Computed values

formula	space group	case	theory	remark	result	experiment
tetragonal ScLuAl2O6	I-42m, no. 121	-	PBEsol	-	volume 9.6 Å³ per atom	-
orthorhombic CuFeCl4	Cmmm, no. 65	-	PBE	-	density of states within about 0.2 eV of the Fermi level 0.701 states/eV per atom; spin polarisation near the Fermi level -6.59 %; largest spin moment on one atom 3.625 μB	-
trigonal PbSi5Ge6	P3m1, no. 156	-	PET-OMat-S (machine-learned potential)	-	bulk modulus 62 GPa	-
Ba2ZrTiO6	Fm-3m	at 5 GPa	r²SCAN	-	volume 13.4 Å³ per atom	-
orthorhombic InAgO	Pma2, no. 28	-1.6% uniaxial strain along [010]	rev-vdW-DF2	-	lattice constant a 6.935 Å; lattice constant b 3.954 Å; lattice constant c 8.356 Å; density 6.919 g/cm³; mean distance to the nearest neighbour 2.149 Å; shortest distance from In to its first shell of neighbours 2.165 Å	-
α-Ga2O3	R-3c	-	r²SCAN	-	lowest optical phonon at the zone centre (negative if imaginary) 157.8 cm⁻¹; mean electronic relative permittivity 4.005; long-wavelength refractive index (mean over directions) 2.001; birefringence (extraordinary less ordinary index) -0.029	electronic permittivity = 3.69 (α, corundum); Ga2O3 (R-3c): refractive index = 2.01 (film, 269 nm, at 633 nm, spectroscopic ellipsometry)
orthorhombic ordered Hf0.5Zr0.25Ti0.25O2	Pmm2, no. 25	at 4.5 GPa	WC	-	calculated band gap 2.69 eV	-
rhombohedral ordered InP0.25As0.75	R3m, no. 160	-	GFN1-xTB (tight binding)	-	shear modulus (Hill average) 15.59 GPa; Young's modulus (Hill average) 42.80 GPa; elastic constant C11 80.67 GPa; elastic constant C12 46.13 GPa; elastic constant C13 40.77 GPa; elastic constant C33 87.37 GPa	-
CsCl-type cesium bromide	-	-	PBE0	-	calculated smallest direct gap 6.590 eV	band gap = 7.18 eV
orthorhombic Gd3Os2Ge3	Cmcm, no. 63	-	PBE+U	-	largest spin moment on one atom 6.920 μB	-
orthorhombic Nb3VO8	Cmmm, no. 65	-	AM05	-	net magnetic moment 0.28 μB per atom	-
cubic sodium sulphide	-	+0.8% biaxial strain in the (001) plane	PBE	-	energy relative to the unstrained cell 0.431 meV/atom; mean in-plane stress, positive in tension 0.478 GPa	-
Hf4Co7Ge6	Im-3m	+0.75% biaxial strain in the (110) plane	PET-OMat-S (machine-learned potential)	-	energy relative to the unstrained cell 1.728 meV/atom; mean in-plane stress, positive in tension 2.567 GPa	-
nevskite (bismuth monoselenide)	-	-	MACE-MPA-0 (machine-learned potential)	doubtful: it includes the strain energy of another functional's geometry	formation energy -0.33 eV per atom	formation enthalpy = -48.1 kJ/mol (298.15 K, direct synthesis calorimetry)
cubic ordered InSb0.25As0.75	P-43m, no. 215	-	PET-MAD-S 1.6 (machine-learned potential)	-	formation energy -0.32 eV per atom	-
tetragonal Li2MgSn	P4/mmm, no. 123	-	r²SCAN	doubtful	mean Fermi velocity 10.33 10⁵ m/s	-
monoclinic Na3Li3CdBr8	C2/m, no. 12	+1.5% biaxial strain in the (100) plane, other dimensions held	PBEsol	-	mean distance to the nearest neighbour 2.816 Å; shortest distance from Li to its first shell of neighbours 2.779 Å; longest distance from Li to its first shell of neighbours 2.894 Å	-
rhombohedral LuGaAl2O6	R3, no. 146	+1.2% biaxial strain in the (10-10) plane	PBE	-	volume 10.4 Å³ per atom	-
antifluorite Li2Te	Fm-3m	at 0.5 GPa	GW (G0W0@PBE)	-	calculated band gap 3.72 eV	-
tetragonal Sr2HfMnO6	I4/m, no. 87	-	PBEsol	-	calculated band gap 1.36 eV	-
orthorhombic GaAl5As6	Pmm2, no. 25	+1.5% biaxial strain in the (001) plane	HSE06@PBE	-	calculated band gap 1.94 eV	-
Mo5B2Si T2 phase	-	-2.4% biaxial strain in the (001) plane	r²SCAN	-	strain normal to the (001) plane 2.364 %	-
monoclinic iron phosphorus trisulfide	C2/m, no. 12	-1.2% biaxial strain in the (001) plane	optB88-vdW	not the ground state	calculated smallest direct gap 0.232 eV	-
ferroelectric lithium tantalate	-	-	GW (G0W0@PBEsol)	-	calculated smallest direct gap 5.538 eV	smallest direct gap = 4.9 eV (298 K)
trigonal TaZr2C2Si	P3m1, no. 156	-	PET-OMat-S (machine-learned potential)	without LO-TO splitting	highest zone-center phonon frequency 624 cm⁻¹	-
monoclinic Na2H2OS	Pm, no. 6	-	PBEsol	-	calculated band gap 2.83 eV	-
trigonal Nb6WC2P5	P3m1, no. 156	-	PBEsol	-	volume 14.1 Å³ per atom	-
BAs	F-43m	on the lattice of BP	LDA	-	static dielectric constant 9.6	-
beta-gallium selenide	P6_3/mmc, no. 194	-	PBE+D3(BJ)	-	calculated band gap 0.85 eV	band gap = 2.0 eV
Ta2NbN3	Imm2	Imm2 order with 42% unlike pairs	PBEsol	-	density of states within about 0.4 eV of the Fermi level 0.081 states/eV per atom; energy relative to the Imm2 order with 50% unlike pairs -0.509 meV/atom	-
alpha-germanium monosulfide	-	-	GW (G0W0@PBE)	-	calculated band gap 1.72 eV	band gap = 1.65 eV (orthorhombic, direct)
monoclinic ordered Hg0.5Zn0.5Te	P2, no. 3	-	PBEsol	-	volume 27.6 Å³ per atom	-